First-principles data

| compound | symmetry | case | functional | remark | result | lab value |
|---|---|---|---|---|---|---|
| SrPt3 | R-3m, no. 166 | neutral Pt vacancy (site 3 of 3), supercell of 36 atoms | DFT-PBEsol | - | average DOS within approximately ±0.4 eV of the Fermi level 0.586 states/eV per atom | - |
| Li2RuSnO6 | Pnn2, no. 34 | - | DFT-r2SCAN | - | total magnetic moment per atom 0.20 μB per atom | - |
| Sr2AgGeSi2 | Fmmm | - | DFT-r2SCAN | - | lattice parameter a 8.536 Å; b 9.279 Å; cell length c 14.75 Å | - |
| Rh5Cu | P4/mmm, no. 123 | (110) surface plane, 3.8-Å-thick slab | r2SCAN+rVV10+SOC | - | average DOS within approximately ±0.2 eV of the Fermi level 2.088 states/eV per atom | - |
| Rb2VSe5 | C2, no. 5 | (001) surface plane, 14.8-Å-thick slab | r2SCAN+rVV10 | not the ground state; doubtful: it includes the strain energy of another functional's geometry | surface energy γ 0.32 J m⁻² | - |
| Nb5B2As | Fmmm, no. 69 | - | r2SCAN+D3(BJ) | - | average DOS within approximately ±0.4 eV of the Fermi level 0.271 states/eV per atom | - |
| CaMgF4 | C2/c | neutral Mg vacancy, 24-atom cell, from the pure elements | r2SCAN+D3(BJ) | doubtful: it includes the strain energy of another functional's geometry | defect formation enthalpy ΔHf 13.45 eV | - |
| fluorite calcium fluoride | - | (311) surface plane, 8.2-Å-thick slab | HISS | - | theoretical band gap 8.24 eV | bulk CaF2 (Fm-3m): band gap 11.8 eV |
| Co5CuGa4 | P4/mmm, no. 123 | - | DFT-r2SCAN | doubtful | average DOS within approximately ±0.2 eV of the Fermi level 0.597 states/eV per atom; spin polarization P close to the Fermi level -48.31 %; highest spin magnetic moment among all atomic sites 1.234 μ_B | - |
| Cd5Zn3S3Se5 | P3m1, no. 156 | Ga atom occupying a Cd lattice site (site 1 of 5), x_Ga = 5% | DFT-r2SCAN | - | lattice parameter a 4.120 Å; cell length c 27.39 Å; average distance from the dopant site to its 4 nearest neighbors 2.427 Å; lattice volume change on a per-atom basis -0.084 % | - |
| CaMgAu2 | P4/mmm, no. 123 | - | PET-OMAD-S (machine-learned potential) | - | E_f -0.66 eV per atom | - |
| CsKSnF6 | P3m1 | - | DFT-PBEsol | - | volume per atom 17.6 Å3/atom | - |
| TaWIr3Co3 | Amm2, no. 38 | - | HSE12 | - | theoretical band gap 0.00 eV | - |
| TiFeCuAl | F-43m, no. 216 | neutral Cu-on-Fe antisite, 32-atom cell, chemical potentials of the pure elements | DFT-r2SCAN | - | defect formation enthalpy ΔHf -0.67 eV | - |
| Ta5VSn2 | P-4m2 | Hf substituting for V, 1 in 4 | r2SCAN+SOC | - | average DOS within approximately ±0.4 eV of the Fermi level 0.985 states/eV per atom | - |
| Ca4YSe5 | I4/mmm, no. 139 | (110) surface plane, 11.6-Å-thick slab | r2SCAN+D3(BJ) | - | theoretical band gap 0.00 eV | - |